DFT results

## SnSi2Ge3 (space group No. 119)
LDA results
remark: doubtful: it includes the strain energy of another functional's geometry
energy of formation: 0.1 eV/atom

## RbNb2O5 (space group Cmmm), -0.75% biaxial strain in the (001) plane
r2SCAN results
density of states within about 0.2 eV of the Fermi level: 0.205 states/eV per atom
energy relative to the unstrained cell: 2.224 meV/atom
mean in-plane stress, positive in tension: -3.450 GPa

## ordered Sn0.5Si0.5O2 (space group No. 65), (001)-plane biaxial strain: +0.75%
PBEsol results
longest distance from Si to its first shell of neighbours: 1.864 Å
strain normal to the (001) plane: -0.490 %

## W2MoO9 (space group No. 65)
HSE06@PBE results
calculated smallest direct gap: 2.604 eV

## HfZrN2 (space group P-6m2)
LDA results
density of states within about 0.2 eV of the Fermi level: 0.258 states/eV per atom
mean Fermi velocity: 4.804 10⁵ m/s

## InI (indium monoiodide) (space group No. 63)
PBEsol results
mean electron mass: 0.18 m_e

## rocksalt lanthanum monophosphide, (001)-plane biaxial strain: +2.4%
PBE results
lowest optical phonon at the zone centre (negative if imaginary): 114.2 cm⁻¹

## NaMgAs (space group No. 129), under 2 GPa
PBEsol results
remark: doubtful
static permittivity: 15

## TiMoCo6 (space group P-6m2), -2.4% biaxial strain in the (0001) plane
r2SCAN results
lattice constant a: 4.914 Å
lattice constant c: 4.111 Å
density: 9.607 g/cm³
mean distance to the nearest neighbour: 2.390 Å
shortest distance from Mo to its first shell of neighbours: 2.458 Å
longest distance from Mo to its first shell of neighbours: 2.523 Å

## ilmenite cadmium titanium oxide
PBEsol results
static permittivity: 22
expt.: static permittivity = 27 (powder, in the basal plane, infrared reflectance)

## ScGaAl2O6 (space group P-3m1)
MACE-MPA-0 (machine-learned potential) results
elastic constant C44: 127.9 GPa
Poisson's ratio (Hill average): 0.285
longitudinal speed of sound in a polycrystal: 8.676 km/s
transverse speed of sound in a polycrystal: 4.758 km/s
elastic Debye temperature: 726.8 K

## In2CuSn (space group No. 12), under 2 GPa
r2SCAN+D3(BJ) results
density of states within about 0.2 eV of the Fermi level: 0.361 states/eV per atom
mean Fermi velocity: 11.81 10⁵ m/s

## In6P3As2Sb (space group No. 115)
HSE06+D3(BJ) results
calculated band gap: 0.7 eV

## rocksalt hafnium monocarbide (space group No. 225), under uniaxial strain of -3% in the [001] direction
optB88-vdW results
remark: without LO-TO splitting
top optical phonon: 531 cm-1

## NbBi2O6 (space group No. 61)
r2SCAN results
longest distance from Bi to its first shell of neighbours: 2.768 Å

## TiAsCl (space group No. 156), (0001)-plane biaxial strain: +2%
optB88-vdW results
energy relative to the unstrained cell: 6.133 meV/atom
mean in-plane stress, positive in tension: 2.165 GPa

## ordered YSc1.5AlIn0.5N4 (space group No. 25), applied [100]–[010] shear of +3.6%
PBE results
mean electron mass: 0.33 m_e

## TbNiAs2 (space group No. 129)
PBE results
volume: 19 Å³/atom

## SnWS4 (space group No. 187)
r2SCAN results
remark: doubtful: the gap is so narrow that the bands may be crossed or inverted
calculated smallest direct gap: 1.215 eV

## VHfSSe3 (space group No. 156), under uniaxial strain of -1% in the [11-20] direction
PBE+D3(BJ) results
volume: 21 Å³/atom

## KNiPS4 (space group No. 136), (001)-plane biaxial strain: +2%
TPSS results
remark: doubtful
hole mass (harmonic mean over directions): 4.697 m_e

## PbCu2O2 (space group No. 141)
LDA results
calculated band gap: 0.7 eV
expt.: PbCu2O2 (C2/c): band gap = 1.7 eV (powder, optical measurement)

## tetragonal indium(II) telluride
vdW-DF-C09 results
remark: without LO-TO splitting
top optical phonon: 183 cm-1

## NbZrO4 (space group No. 115), (110)-plane biaxial strain: -0.5%
LAK results
density of states within about 0.2 eV of the Fermi level: 0.658 states/eV per atom